crystal; space group; system; theory; remark; result; expt.
Ba1 Hf4 O12 Pb1 Sr2; I4/mmm; -0.5% (001) biaxial strain; PBE0@PBE; -; calculated Eg^dir 6.053 eV; -
Mn1 S2; Fd-3m; -; rev-vdW-DF2; -; "theoretical density 3.777 g/cm³; average nearest-neighbor distance ⟨dNN⟩ 2.322 Å; lattice parameter a 9.426 Å; smallest separation between any manganese atom and another atom 2.322 Å"; Mn1 S2 (hauerite, Pa-3): density = 3.444 g/cm³ (calculated from cell, X-ray)
Hf3Ta2WN6; P-6; +1.2% uniaxial strain along [1-100]; GGA-PBE; -; "lattice parameter a 5.319 Å; c 5.913 Å; theoretical density 13.46 g/cm³; average nearest-neighbor distance ⟨dNN⟩ 2.140 Å; minimum distance from Ta to its nearest neighbors 2.179 Å; distance from Ta to its farthest first-shell neighbor 2.203 Å"; -
Nb1 O4 V1; I4_1md; under uniaxial strain of -1.5% in the [001] direction; GGA-PBEsol; -; magnetization M 0.33 Bohr magnetons per atom; -
FePtPdNi; Pmm2; +2.4% biaxial strain in the (001) plane; EAM (force field); -; atomic volume 13.1 Å³/atom; -
Cr1 Mo1 N4 W2; P-3m1; under uniaxial strain of -2% in the [0001] direction; r²SCAN+rVV10; doubtful: the average over energy may be far from the value at the Fermi level itself, and can even change the other way; mean density of states in a window of roughly ±0.2 eV centred on EF 0.429 states/eV per atom; -
Ir1 Mo3 O8; R-3; (0001) biaxial strain, ε∥ = -2.4%, ε⊥ = 0; r²SCAN; -; calculated band-gap energy 0.00 eV; -
Fe3CoPtNi; P4mm; +0.5% biaxial strain in the (001) plane; GGA-PBEsol; -; out-of-plane strain normal to (001) -0.673 %; -
O6 Pb2 Sn1 Ti1; P4mm; -; GGA-PBE; -; calculated band-gap energy 1.70 eV; -
Br1 Cr1 O1; -; 2D sheet, +3% in-plane biaxial strain; PET-OMat-S (machine-learned potential); -; "elastic strain energy 18.74 meV/atom; mean in-plane 2D stress (positive = tensile) 4.282 N/m"; -
Ba2 Cl1 Cu1 O2; R-3m; +2% (0001) biaxial strain; GGA-PBEsol; -; out-of-plane strain normal to (0001) -2.019 %; -
Ti2Mn3Si; P63/mmc; -; GGA-PBE; -; formation energy -0.48 eV/atom; -
ordered Ba0.5Ca0.5SnO3; P4/mmm; -; r²SCAN; -; average electron effective mass 0.20 m_0; -
Cr2 Te3; R-3; -; GGA-PBE; -; magnetization M 1.21 Bohr magnetons per atom; CrTe1.5 (alloy, P-31c): saturation moment per atom = 0.72 μB (5 K, magnetisation isotherm)
Sn2Si4C3Ge3; Cm; -1.2% biaxial strain in the (010) plane; SCAN; -; mean density of states in a window of roughly ±0.4 eV centred on EF 0.112 states/eV per atom; -
SnSi3Ge4; P-43m; -; GFN1-xTB (tight binding); -; softest optical mode frequency at q = 0 (negative if unstable) 52.36 cm-1; -